Computed values

rhombohedral ordered PbSe₀.₅Te₀.₅ (R-3m) by HISS+SOC → computed minimum vertical band gap 0.212 eV; vs expt.: PbSe0.5Te0.5 (alloy, Fm-3m): band gap 0.3 eV (300 K, optical gap)